Computed values

formula	symmetry	system	functional	remark	result	measured
monoclinic WZnO4	-	+2% uniaxial strain along [001]	DFT (r2SCAN)	-	volume 11 Å³/atom	unstrained WZnO4 (P2/c): volume 11.03 Å³/atom (diffraction)
orthorhombic ZnCa2O3	Immm	-	TM	-	mean electron mass 0.34 m_e	-
tetragonal ReNi4	I4/m	-	PET-OMat-S (machine-learned potential)	without LO-TO splitting	top optical phonon 273 cm-1	-
rhombohedral InHfS2	R-3m	-	MACE-MPA-0 (machine-learned potential)	-	energy of formation -1.1 eV/atom	-
C10H8	P21/c	-	r2SCAN+D3(BJ)	doubtful	hole mass (harmonic mean over directions) 2.554 m_e	-
TaW2Ga	Ama2	-	SevenNet-0 (machine-learned potential)	-	energy of formation -0.1 eV/atom	-
orthorhombic NaS2TaO7	Cmcm	-	HSE06+D3(BJ)	-	theoretical band gap 4.0 eV	-
tetragonal Mo4Ti3	I4/mmm	-0.8% biaxial strain in the (001) plane	EAM (force field)	-	energy relative to the unstrained cell 1.816 meV/atom; mean in-plane stress, positive in tension -2.233 GPa	-
triclinic C4H9NO2Se	P-1	+1% uniaxial strain along [010]	HSE06+BSE	-	binding energy of the lowest direct exciton 2.039 eV; energy of the lowest bright exciton 4.230 eV; refractive index at 589 nm with excitons 1.829	-
ZrRuCoGe	P42/mmc	-	DFT-PBEsol	-	density of states within about 0.4 eV of the Fermi level 0.481 states/eV per atom; spin polarisation near the Fermi level 15.63 %; largest spin moment on one atom 0.900 μB; energy relative to the F-43m order -15.92 meV/atom	-
hexagonal AlAuNb	P63/mmc	-	PET-MAD-S 1.6 (machine-learned potential)	-	volume 17 Å³/atom	-
monoclinic SnNb2Hf	P21/m	-	PET-OMat-S (machine-learned potential)	-	energy of formation -0.2 eV/atom	-
monoclinic Bi2SrO4	C2/m	-3% biaxial strain in the (100) plane, other dimensions held	r2SCAN+D3(BJ)	doubtful	hole mass (harmonic mean over directions) 1.347 m_e	-
trigonal TiSn4SSe9	P3m1	-	r2SCAN+rVV10	-	volume 25 Å³/atom	-
cubic TlAg7	Fm-3m	-	hybrid DFT (HSE06)	-	lowest optical phonon at the zone centre (negative if imaginary) 55.44 cm⁻¹	-
rhombohedral Sn3In2S3Te3	R3m	-	MS1	-	theoretical band gap 0.0 eV	-